According to OFR2, V$_2$LaSi$_2$C [P4/mmm] has a N(E) within ~0.2 eV of E$_F$ of 0.608 states/eV per atom.
At the hybrid DFT (HSE06) level, Sn$_2$As$_2$Te$_5$ [P-3m1] (+1% biaxial strain in the (0001) plane) shows a calculated smallest valence-to-conduction band gap at the same k-point of 0.298 eV.
According to GAM, Y$_2$La$_2$O$_4$TeSe [Amm2] (-2% biaxial strain in the (001) plane) has an average electronic part of the relative permittivity of 7.012 and a long-wavelength index of refraction (isotropic average) of 2.648.
According to SCAN, Al$_2$CuAuSe$_4$ [I-4] (+2.25% shear strain between [100] and [001]) has a calculated smallest valence-to-conduction band gap at the same k-point of 0.906 eV.
According to DFT (r2SCAN), SnTiS$_4$ [I-4] has a formation energy per atom of -0.8 eV per atom.
According to HSE06+D3(BJ), C2H3AuClN [P21/m] has a calculated band gap of 4.6 eV.
According to BEEF-vdW, Ni$_2$Rb$_3$CsO$_4$ [Amm2] has a magnetic moment of 0.4 μB/atom.
According to AM05, half-Heusler PdZrGe has a single-crystal elastic constant C44 of 75.38 GPa, a ν$_H$ of 0.318, a longitudinal wave speed c$_L$ in a polycrystal of 5.296 km/s, a S-wave velocity of the polycrystalline material of 2.736 km/s and a θ$_D$^el of 343.0 K.
At the MACE-MPA-0 (machine-learned potential) level, TiSrLi$_2$O$_4$ [I-42m] shows an average volume per atom of 13 Å³/atom.
At the hybrid DFT (HSE06) level, SbPO$_4$ [Cmcm] shows an electron band mass of 0.92 m₀.
According to PET-OMat-S (machine-learned potential), GaNiPtHf [F-43m] (remark: without LO-TO splitting) has an ω$_{max}$(Γ) of 156 cm⁻¹.
According to DFT (LDA), Co$_3$VS$_4$ [P-43m] (remark: doubtful: it includes the strain energy of another functional's geometry) has a formation energy per atom of -0.7 eV per atom.
At the PET-OMat-S (machine-learned potential) level, Sc$_4$SiGeS$_2$ [I-4m2] shows a formation energy per atom of -1.3 eV per atom.
According to DFT (r2SCAN), AlNaAsH [P6$_3$mc] (at 9 GPa) has an average volume per atom of 16 Å³/atom.
At the RPA@r²SCAN level, ScGe$_2$SbSe$_4$S [Cm] shows a formation energy per atom of -0.6 eV per atom.
At the DFT-PBEsol level, AgMoFr$_2$Br$_6$ [Fm-3m] shows a bulk modulus of 30 GPa.
According to DFT (LDA), GaY$_2$La [P4/mmm] has an average volume per atom of 26 Å³/atom.
According to SCAN, Ir$_2$WNb [Pmmm] has a N(E) within ~0.2 eV of E$_F$ of 0.605 states/eV per atom and an average band velocity magnitude at E$_F$ of 6.296 10⁵ m/s.
At the r²SCAN+D3(BJ) level, CdNSe$_3$ [R-3] shows a lowest ω$_{opt}$(Γ) (< 0 if imaginary) of 52.85 cm⁻¹.
According to PET-OMat-S (machine-learned potential), ferroelectric LiTaO3 [R3c] (+1.5% uniaxial strain along [0001]) has an average volume per atom of 11 Å³/atom. In the lab, unstrained LiTaO3 (R3c) shows a volume of 10.57 Å³/atom (293 K, diffraction).
At the DFT (r2SCAN) level, CuHf [Pmma] shows a formation energy per atom of -0.1 eV per atom.
At the r²SCAN+SOC level, ZnMg$_3$Se$_2$Te$_2$ [R3m] shows a formation energy per atom of -1.1 eV per atom.
At the hybrid DFT (HSE06) level, Mg3BeSe2Te2 [R3m] shows a volumetric mass density of 3.797 g/cm^3, an average distance from each atom to its closest neighbor of 2.536 Å, a cell parameter a of 4.225 Å, a unit-cell parameter c of 42.03 Å and an average Be-site bond length (4 nearest neighbors) of 2.521 Å.
At the MACE-MPA-0+D3(BJ) (machine-learned potential) level, alpha-B [R-3m] (-1.2% biaxial strain in the (0001) plane) shows an average volume per atom of 7 Å³/atom. When unstrained B (R-3m) is measured, the volume is 7.32 Å³/atom (diffraction).
At the r²SCAN+rVV10 level, SnSeS [P2/m] shows an average volume per atom of 25 Å³/atom.
At the vdW-DF-C09 level, MoLaN$_2$ [P4/mmm] shows a formation energy per atom of -1.5 eV per atom.
According to optB88-vdW, InCo$_3$Mg$_2$ [Cmmm] has a magnetic moment of 0.0 μB/atom.
At the DFT-PBEsol level, RbClF [I4/mmm] shows an average volume per atom of 24 Å³/atom.
At the hybrid DFT (HSE06) level, Sn$_4$SrSe$_5$ [Immm] (-1% uniaxial strain along [010]) shows a calculated band gap of 0.5 eV.
According to optB86b-vdW, ScNb2Al [P4/mmm] has a formation energy per atom of -0.1 eV per atom.
According to DFT (r2SCAN), BaLaNi2As2 [P-3m1] has an intrinsic resistivity at 300 K of 25 μΩ cm.
At the r²SCAN+rVV10 level, NiLiTe$_2$ [R-3m] shows an average volume per atom of 21 Å³/atom.